Sr2YTaO6 [P21/c], Hf substituting for Ta, 1 in 4 / HSE06 hybrid DFT / calculated widest gap near the Fermi level 4.845 eV / calculated gap between filled and empty levels 0.483 eV / net spin moment of the cell 1 μB / largest spin moment on one atom 0.245 μB; vs observed: undoped Sr2YTaO6 (P21/c): optical gap 4.7 eV (at room temperature, from the onset of optical absorption)
KAgZrF6 [P312] / HSE06 hybrid DFT / calculated widest gap near the Fermi level 5.391 eV / calculated gap between filled and empty levels 5.391 eV
ordered Hg<sub>0.5</sub>Zn<sub>0.5</sub>Te [P1, no. 1], Bi-on-Zn substitution (Bi<sub>Zn</sub>) (site 1 of 3), 1 in every 6 substituted / GGA-PBEsol / calculated widest gap near the Fermi level 0.344 eV / calculated gap between filled and empty levels 0.000 eV
TaO2F [Ima2], V substituting for Ta, 1 in 8 / DD-r2SCANH / calculated widest gap near the Fermi level 4.312 eV / calculated gap between filled and empty levels 4.312 eV; vs observed: undoped TaO2F (perovskite-type with empty A site, Pm-3m): band gap 4.1 eV (powder, diffuse reflectance)
CuAsSe<sub>2</sub> [Pnma, no. 62] / HSE06+D3(BJ) / calculated widest gap near the Fermi level 0.880 eV / calculated gap between filled and empty levels 0.880 eV
LiCNS [Pnma], neutral S vacancy, 32-atom cell / HSE06 hybrid DFT / calculated widest gap near the Fermi level 4.720 eV / calculated gap between filled and empty levels 4.720 eV
ordered Cs<sub>0.75</sub>Rb<sub>0.25</sub>Br [Cmmm, no. 65] / HSEsol / calculated widest gap near the Fermi level 5.274 eV / calculated gap between filled and empty levels 5.274 eV
FeOBr [P2/c, no. 13] / HSE12 / calculated widest gap near the Fermi level 3.257 eV / calculated gap between filled and empty levels 3.257 eV / largest spin moment on one atom 4.079 μB
MgZn<sub>7</sub>S<sub>5</sub>Se<sub>3</sub> [Cm, no. 8] / r2SCAN+SOC / calculated widest gap near the Fermi level 2.293 eV / calculated gap between filled and empty levels 2.293 eV
In<sub>3</sub>GaSe<sub>2</sub>S<sub>2</sub> [Cm, no. 8], neutral native S interstitial (S<sub>i</sub>), supercell size: 24 atoms / HSE06+D3(BJ) / calculated widest gap near the Fermi level 1.942 eV / calculated gap between filled and empty levels 1.942 eV
GaAl<sub>3</sub>PSb<sub>3</sub> [Pm, no. 6] / r2SCAN+rVV10+SOC / calculated widest gap near the Fermi level 0.563 eV / calculated gap between filled and empty levels 0.563 eV
chalcopyrite ZnSnP<sub>2</sub>, Ti-on-Sn substitution (Ti<sub>Sn</sub>), 1 in every 10 substituted / SCAN0 / calculated widest gap near the Fermi level 2.788 eV / calculated gap between filled and empty levels 2.788 eV; vs observed: undoped ZnSnP2 (chalcopyrite, I-42d): band gap 1.66 eV (at Γ)